Task: estimate the r2SCAN+U result for K2 Ni2 O12 S3 (P2$_1$3, no. 198) (remark: the magnetic order is undecided).
Answer: net magnetic moment μ 0.0 μB/atom

Experimentally, Bi2S3 (Pnma) has a volume of 25.11 Å³/atom (diffraction).
Task: estimate the r2SCAN+rVV10 result for Bi2S3 (P63mc).
Answer: volume per atom 26 Å³/atom

Q: What does r2SCAN+rVV10 give for Er1 Si1 (Pnma, no. 62)?
A: The E$_{form}$ is -0.9 eV/atom.

Q: What does r2SCAN+U give for KGaV2O7 (P21/c)?
A: The volume per atom is 14 Å³/atom.

Task: estimate the DFT (PBEsol) result for Au2 Ca1 (Imma, no. 74).
Answer: shear modulus 17 GPa and E-modulus 48 GPa

Task: estimate the r2SCAN meta-GGA result for Be6 Co1 (R$\bar{3}$, no. 148).
Answer: E$_{form}$ -0.1 eV/atom

Task: estimate the r2SCAN meta-GGA result for Pd1 Po1 (P6$_3$/mmc, no. 194).
Answer: density 11.15 g/cm3, formation energy with respect to competing phases -26 meV/atom, crystal binding energy relative to isolated atoms 3.41 eV/atom and Fermi-level density of states 0.48 per eV per atom

Task: estimate the r2SCAN meta-GGA result for Cs2Zn2As2Cl (I4/mmm).
Answer: net magnetic moment μ 0.0 μB/atom

Q: What does vdW-DF3-opt2 give for Pd1 Se2 Tl2 (Cmc2$_1$, no. 36)?
A: The E$_{form}$ is -0.3 eV/atom.

Task: estimate the r2SCAN+U result for Mo1 O3 Sm1 (Cmcm, no. 63) (remark: 4f moments left out).
Answer: maximum magnetic moment on an individual atom 1.66 Bohr magnetons, J$_s$ 0.00 T and energy by which FM order is favored over the best competing order -89 meV per magnetic atom

Q: What does r2SCAN meta-GGA give for Cs3Al3OSe4S (P-1)?
A: The volume per atom is 33 Å³/atom.

Q: What does HSE06 hybrid DFT give for Al2SiTe (I-42d)?
A: The calculated energy band gap is 1.6 eV.